First-principles data

| Compound | Symmetry | Case | Theory | Result | measured |
|---|---|---|---|---|---|
| Zn2SnS4 | I-4 | - | DFT-LDA | elastic Debye temperature θD 312.5 K | - |
| scheelite O₄ScV | - | biaxial ε∥ = -1%, (110) plane | r2SCAN+D3(BJ)-ATM | calculated energy band gap 2.7 eV | unstrained O4ScV (I41/amd): optical gap = 3.49 eV (77 K, lowest band of the luminescence excitation spectrum) |
| trigonal CsInO₈W₂ | P3̄m1 | biaxial ε∥ = -3%, (101̄0) plane | HSE06 hybrid DFT | calculated energy band gap 6.2 eV | - |
| SnHfGe2O7 | C2 | - | DFT (PBEsol) | mean clamped-ion dielectric constant 4.535; n_avg (long-wavelength limit, mean over directions) 2.130 | - |
| trigonal ordered Sn₀.₅Si₀.₅C₃ | P3m1 | - | r2SCAN meta-GGA | minimum optical phonon frequency ω_min at the Γ point (imaginary modes negative) 102.1 cm^-1 | - |
| monoclinic CNS₂Y₄ | P2/m | - | DFT-LDA | cell volume per atom 17 Å³/atom | - |
| MgCd3TeS2Se | Pm | - | PET-MAD-S 1.6 (machine-learned potential) | shear modulus (VRH average) 14.71 GPa; Hill-averaged Young's modulus 40.15 GPa; frequency of the highest optical mode at Γ in the computed cell 352.0 cm^-1; E_mix (ref. MgCd₃S₃Se and MgCd₃Te₃Se, both Pm) 22.48 meV/atom; Poisson's ratio (Voigt–Reuss–Hill average) 0.365; vL (polycrystal) 3.834 km s⁻¹ | - |
| tetragonal AlCl₄Cu | I4̄ | - | DFT-LDA | calculated minimum vertical band gap 2.947 eV | AlCl4Cu (P-42c): optical gap = 4.39 eV (powder, diffuse reflectance) |